First-principles data

antimonselite (antimony selenide) by rev-vdW-DF2 → a-axis length 11.90 Å, lattice constant b 4.021 Å, c 11.44 Å, calculated density 5.832 g/cc, mean nearest-neighbour distance 2.702 Å, mean interlayer d-spacing 5.949 Å; vs experimental value: a = 11.781, b = 3.977, c = 11.631 Å (powder X-ray diffraction, on the paper's own axes), density 5.848 g/cm³